Calculated properties

diamond-cubic Ge (Fd-3m) / GGA-PBE / ν$_{VRH}$ 0.201 / polycrystalline longitudinal elastic wave velocity v$_l$ 4.860 km s⁻¹ / transverse sound velocity v$_t$ of the polycrystalline aggregate 2.974 km s⁻¹ / elastic Debye temperature θ$_D$ 338.6 K [experimental value: Poisson's ratio = 0.27 (diamond, 300 K), longitudinal speed of sound = 5400 m/s, or 5.4 km/s (low frequency), transverse speed of sound = 3.2 km/s (cubic), Debye temperature = 374 K (diamond, 300 K)]
rock-salt ZrN (Fm-3m, #225) / r²SCAN / ν$_{VRH}$ 0.252 / polycrystalline longitudinal elastic wave velocity v$_l$ 8.096 km s⁻¹ / transverse sound velocity v$_t$ of the polycrystalline aggregate 4.665 km s⁻¹ / elastic Debye temperature θ$_D$ 672.3 K [experimental value: Poisson's ratio = 0.26, Debye temperature = 515 K (B1, calorimetric, computed per mole of metal atoms only, low-temperature specific heat)]
diamond cubic Sn / GGA-PBE / ν$_{VRH}$ 0.262 / polycrystalline longitudinal elastic wave velocity v$_l$ 3.416 km s⁻¹ / transverse sound velocity v$_t$ of the polycrystalline aggregate 1.940 km s⁻¹ / elastic Debye temperature θ$_D$ 193.0 K [experimental value: Debye temperature = 210 K (gray, calorimetric, low-temperature limit); Sn (I41/amd): Poisson's ratio = 0.33 (293 K, annealed), longitudinal speed of sound = 3.3 km/s (isotropic), transverse speed of sound = 1.61 km/s]
NbV (Pm-3m) / GGA-PBEsol / ν$_{VRH}$ 0.449 [experimental value: NbV (alloy, Im-3m): Poisson's ratio = 0.381 (Hill average of constants from in-situ neutron diffraction)]
δ-HfN / GGA-PBE / ν$_{VRH}$ 0.258 / polycrystalline longitudinal elastic wave velocity v$_l$ 5.874 km s⁻¹ / transverse sound velocity v$_t$ of the polycrystalline aggregate 3.357 km s⁻¹ / elastic Debye temperature θ$_D$ 488.4 K [experimental value: Poisson's ratio = 0.25 (cubic), Debye temperature = 421 K (B1, calorimetric, computed per mole of metal atoms only, low-temperature specific heat)]
Li1 Mg7 (Im-3m, #229) / MEAM (force field) / ν$_{VRH}$ 0.278
Sr (Im-3m) / GGA-PBEsol / ν$_{VRH}$ 0.267 [experimental value: Sr (fcc, Fm-3m): Poisson's ratio = 0.28 (polycrystal, derived from measured elastic moduli)]
Ag3 O4 Sb1 (P-43n, #218) / SevenNet-0 (machine-learned potential) / ν$_{VRH}$ 0.429 / polycrystalline longitudinal elastic wave velocity v$_l$ 3.637 km s⁻¹ / transverse sound velocity v$_t$ of the polycrystalline aggregate 1.282 km s⁻¹ / elastic Debye temperature θ$_D$ 172.5 K
AlN (F-43m) / PBEsol+D3 / ν$_{VRH}$ 0.255 / polycrystalline longitudinal elastic wave velocity v$_l$ 10.50 km s⁻¹ / transverse sound velocity v$_t$ of the polycrystalline aggregate 6.021 km s⁻¹ / elastic Debye temperature θ$_D$ 911.5 K [experimental value: AlN (P63mc): Poisson's ratio = 0.24 (ceramic, 298 K, hot-pressed), longitudinal speed of sound = 11 km/s, transverse speed of sound = 6.4 km/s (from the single-crystal elastic constants); AlN (hexagonal, P63mc): Debye temperature = 903 K (from elastic constants, from single-crystal elastic constants)]
Co3 Ir1 (Pm-3m, #221) / GGA-PBEsol / ν$_{VRH}$ 0.223 / polycrystalline longitudinal elastic wave velocity v$_l$ 5.614 km s⁻¹ / transverse sound velocity v$_t$ of the polycrystalline aggregate 3.351 km s⁻¹ / elastic Debye temperature θ$_D$ 494.0 K
Cd2 Mg1 Pr1 (Fm-3m, #225) / MACE-MPA-0 (machine-learned potential) / ν$_{VRH}$ 0.286 / polycrystalline longitudinal elastic wave velocity v$_l$ 3.455 km s⁻¹ / transverse sound velocity v$_t$ of the polycrystalline aggregate 1.893 km s⁻¹ / elastic Debye temperature θ$_D$ 214.8 K
Fe1 Mn1 Rh2 (Fm-3m, #225) / GGA-PBEsol / ν$_{VRH}$ 0.295 / polycrystalline longitudinal elastic wave velocity v$_l$ 5.743 km s⁻¹ / transverse sound velocity v$_t$ of the polycrystalline aggregate 3.096 km s⁻¹ / elastic Debye temperature θ$_D$ 434.5 K
zinc-blende CdSe (F-43m, #216) / GGA-PBEsol / ν$_{VRH}$ 0.366 / polycrystalline longitudinal elastic wave velocity v$_l$ 3.597 km s⁻¹ / transverse sound velocity v$_t$ of the polycrystalline aggregate 1.651 km s⁻¹ / elastic Debye temperature θ$_D$ 182.0 K [experimental value: CdSe (P63mc): Poisson's ratio = 0.37, longitudinal speed of sound = 3.86 km/s (300 K), transverse speed of sound = 1.59 km/s, Debye temperature = 181 K]
Pb2AlTaO6 (Fm-3m) / MACE-MPA-0 (machine-learned potential) / ν$_{VRH}$ 0.292 / polycrystalline longitudinal elastic wave velocity v$_l$ 5.362 km s⁻¹ / transverse sound velocity v$_t$ of the polycrystalline aggregate 2.908 km s⁻¹ / elastic Debye temperature θ$_D$ 415.7 K
cubic perovskite SrNbO3 (Pm-3m) / r²SCAN / ν$_{VRH}$ 0.296 / polycrystalline longitudinal elastic wave velocity v$_l$ 7.334 km s⁻¹ / transverse sound velocity v$_t$ of the polycrystalline aggregate 3.949 km s⁻¹ / elastic Debye temperature θ$_D$ 555.9 K
fcc Ir (Fm-3m) / GGA-PBE / ν$_{VRH}$ 0.241 / polycrystalline longitudinal elastic wave velocity v$_l$ 5.412 km s⁻¹ / transverse sound velocity v$_t$ of the polycrystalline aggregate 3.162 km s⁻¹ / elastic Debye temperature θ$_D$ 428.0 K [experimental value: Poisson's ratio = 0.26 (fcc, 293 K), longitudinal speed of sound = 5.38 km/s (298 K), transverse speed of sound = 3050 m/s, or 3.05 km/s (fcc), Debye temperature = 420 K (calorimetric, limit T to 0 K)]